DFT results

Within PET-OMAD-S (machine-learned potential), GaC in P6<sub>3</sub>/mmc is found to have an atomic volume of 12 Å³/atom.

Within PBEsol, WSi<sub>3</sub>O<sub>8</sub> in C2 is found to have an atomic volume of 16 Å³/atom.

Within PET-OMat-S (machine-learned potential), LaAl<sub>2</sub>BiO<sub>6</sub> in R32 is found to have an atomic volume of 11 Å³/atom.

Co<sub>2</sub>PdNi<sub>3</sub> in P3m1 (under biaxial strain of -3% in the (0001) plane) was studied in EAM (force field), where its atomic volume equals 11 Å³/atom.

B2 TiRu in Pm-3m (+2.4% biaxial strain in the (111) plane) was studied in MACE-MPA-0 (machine-learned potential), where its atomic volume equals 15 Å³/atom. Measurements on unstrained TiRu (Pm-3m) find a volume of 14.47 Å³/atom (diffraction).

Within PBEsol, Mn<sub>2</sub>NBr in R-3m (remark: not the ground state) is found to have an atomic volume of 13 Å³/atom.

Mo<sub>2</sub>SSe<sub>2</sub>Te in P3m1 (P3m1-type order, 23% pairs of dissimilar atoms) was studied in MACE-MPA-0+D3(BJ) (machine-learned potential), where its atomic volume equals 21 Å³/atom.

orthorhombic platinum silicide in Pnma was studied in SevenNet-l3i5 (machine-learned potential), where its atomic volume equals 15 Å³/atom. Experiment gives it a volume of 14.95 Å³/atom (diffraction).

Cs<sub>2</sub>SnBr<sub>3</sub>I<sub>3</sub> in R3m was studied in r2SCAN, where its atomic volume equals 42 Å³/atom.

Within PBE+D3(BJ), CaBrCl in P2/m (+1.2% biaxial strain in the (001) plane) is found to have an atomic volume of 30 Å³/atom.

LuNi<sub>5</sub> in P6/mmm (under biaxial strain of +2.4% in the (11-20) plane) was studied in MACE-MPA-0 (machine-learned potential), where its atomic volume equals 14 Å³/atom. Experiment gives unstrained LuNi5 (P6/mmm) a volume of 13.39 Å³/atom (diffraction).

Within PBE, ZrSi3O8 in C2 is found to have an atomic volume of 17 Å³/atom.